Simulation summary

- VHfSe2S2 in P3m1, 4 + 4 superlattice: rVV10+SOC magnetic moment 0.18 μB/atom
- BiCdBaH in P4/nmm: PBEsol formation energy -0.53 eV/atom
- Co2WRu in Pmm2, 1 + 1 superlattice: MS-PBEl density of states within about 0.4 eV of the Fermi level 0.804 states/eV per atom, spin polarisation near the Fermi level 7.11 %, largest spin moment on one atom 0.932 μB
- GaAu3Te2Se2 in Cm, 2 + 2 superlattice: r2SCAN volume 27.3 Å³/atom
- Zr2Si in P4/nmm: LDA volume 18.6 Å³/atom [experimental value: Zr2Si (I4/mcm): volume = 19.29 Å³/atom (diffraction)]
- AuRbC2 in P4_2/mmc: HSE06 lattice constant a 5.181 Å, lattice constant c 8.367 Å, density 4.531 g/cm³, mean distance to the nearest neighbour 1.957 Å, mean distance from Au to its 2 nearest neighbours 1.973 Å
- AgLi3H4S4 in P2: optB88-vdW electron effective mass 0.45 m_e
- Ga4LaMg in F-43m: HSE06 formation energy -0.31 eV/atom
- In8BiSb in P-3m1, 1 + 1 superlattice: r2SCAN (remark: doubtful: differences from other cells or methods may come from unequal k-meshes, smearings or other settings) density 7.530 g/cm³, mean distance to the nearest neighbour 3.361 Å, lattice constant a 3.394 Å, lattice constant c 27.62 Å, mean distance from Bi to its 12 nearest neighbours 3.433 Å, mean distance from Sb to its 12 nearest neighbours 3.373 Å
- BiK2SbS2Te2 in P2_1/m, 2 + 2 superlattice: HSE06 (remark: doubtful) hole mass (harmonic mean over directions) 0.881 m_e
- NiCoIr2Sc4 in R-3m, 1 + 1 superlattice: HSE06 calculated band gap 0.00 eV
- Sn2Ge2SeSTe2 in Pc, 2 + 2 superlattice: MACE-MPA-0 (machine-learned potential) formation energy -0.26 eV/atom